Calculated properties

The (100) face of InScY2N4 [I4/mmm] (4.8 Å film) was studied in DFT-LDA, where its E_vac − E_VBM equals 3.41 eV. Within DFT-LDA, 1T-tantalum disulphide [P-3m1] (remark: doubtful: it includes the strain energy of another functional's geometry) is found to have a ΔH_f of -1.21 eV per atom. As measured, TaS2 (P63/mmc) has a formation enthalpy of -354 kJ/mol (powder, Kubaschewski's thermochemical tables). Within WC, Pd2PtCo3O6 [C2/m] is found to have a near-Fermi-level density of states (DOS, window half-width ≈ 0.4 eV) of 0.241 states/eV per atom. An atomically thin sheet of Re2Mo2WS10 [Cm] (1 layer) was studied in PBE+D3(BJ), where its E_vac − E_VBM equals 4.65 eV. Within GGA-PBEsol, AlCo8NbTi2 [Pmm2] is found to have a near-Fermi-level density of states (DOS, window half-width ≈ 0.4 eV) of 1.370 states/eV per atom, a spin polarisation near the Fermi level of -7.21 % and a maximum local spin moment of 0.201 μ_B. HfTiO4 [P2/c] was studied in PET-MAD-S 1.6 (machine-learned potential), where its cell volume per atom equals 12.7 Å^3/atom. Within GGA-PBEsol, a slab cut parallel to the (001) plane of zinc diphosphide (ZnP2) (about 14 Å thick) is found to have a theoretical bandgap of 1.44 eV. Within PBE+D3(BJ), an atomically thin sheet of Bi3SbTe6 [Cm] (2 layers) is found to have a cleavage energy E_cl of 0.46 J/m^2.